DFT results

| Compound | Space group | System | Theory | Remark | Result | measured |
|---|---|---|---|---|---|---|
| γ-silicon nitride | Fd-3m, cubic | - | PBEsol | - | density 4.009 g/cm³; average distance from each atom to its closest neighbor 1.807 angstrom; lattice parameter along the a axis 7.746 angstrom; average distance from the Si site to its first coordination shell 1.855 angstrom | density 3.93 g/cm³ (γ, structural data), a = 7.738 Å (spinel-type high-pressure modification) |
| 27R-SiC | R3m | -1% biaxial strain in the (0001) plane | PBEsol | - | lattice parameter along the a axis 3.049 angstrom; c-axis lattice parameter 68.18 angstrom; density 3.275 g/cm³; average distance from each atom to its closest neighbor 1.872 angstrom; minimum first-shell coordination distance d_min of Si 1.871 angstrom; first-shell Si bond distance (max.) 1.892 angstrom | unstrained SiC (27R, R3m): a = 3.08, c = 68 Å, density 3.21 g/cm³ |
| Cu3CTe | Pmmm, orthorhombic | - | PET-OMAD-S (machine-learned potential) | - | E_f 0.52 eV/atom | - |
| W2Nb2Se5Te3 | P3m1, trigonal | - | rev-vdW-DF2 | - | lattice parameter along the a axis 3.462 angstrom; c-axis lattice parameter 26.56 angstrom; density 8.017 g/cm³; average distance from each atom to its closest neighbor 2.626 angstrom; minimum first-shell coordination distance d_min of W 2.563 angstrom; first-shell W bond distance (max.) 2.738 angstrom | - |
| β-chromium(III) phosphate | - | under biaxial strain of +1.5% in the (001) plane | r2SCAN | not the ground state | lattice parameter along the a axis 5.247 angstrom; cell parameter along the b axis 7.892 angstrom; c-axis lattice parameter 6.072 angstrom; density 3.882 g/cm³; average distance from each atom to its closest neighbor 1.604 angstrom; minimum first-shell coordination distance d_min of P 1.505 angstrom | CrPO4 (Cmcm): a = 5.165, b = 7.75, c = 6.131 Å (on the paper's own axes) |
| MoSSe | - | ultrathin sheet | HSE06 | doubtful | EA 3.86 eV | - |
| MgLi7 | P-6m2, hexagonal | under biaxial strain of +0.8% in the (0001) plane | PBEsol | doubtful: the k-mesh, or the interpolation on it, may be too coarse | c-axis lattice parameter 5.014 angstrom; density 0.743 g/cm³; average distance from each atom to its closest neighbor 3.052 angstrom; minimum first-shell coordination distance d_min of Li 3.043 angstrom; first-shell Li bond distance (max.) 3.080 angstrom; lattice strain perpendicular to the (0001) planes -0.348 % | - |
| ordered Mg0.5Zn0.5O | P-4m2, tetragonal | under biaxial strain of +1% in the (001) plane | WC | - | strain energy per atom 0.554 meV atom⁻¹; ⟨σ_∥⟩ (tension positive) 0.896 GPa | - |
| CoCu3Sb2 | P4mm, tetragonal | - | MACE-MPA-0 (machine-learned potential) | - | atomic volume 15.6 Å³/atom | - |
| Sr6SnGeO2 | Pmma | Pmma order with 33% unlike pairs | HSE06 | doubtful: it includes the strain energy of another functional's geometry | relative energy E_rel (reference: Imm2 ordering) 1.406 meV atom⁻¹ | - |
| ZnMgGe2O6 | R3, rhombohedral | - | HSE03 | - | calculated direct band gap 4.385 eV | - |
| ordered Si0.5Sn0.5 | P-6m2, hexagonal | - | r2SCAN | - | calculated energy band gap 0.00 eV | - |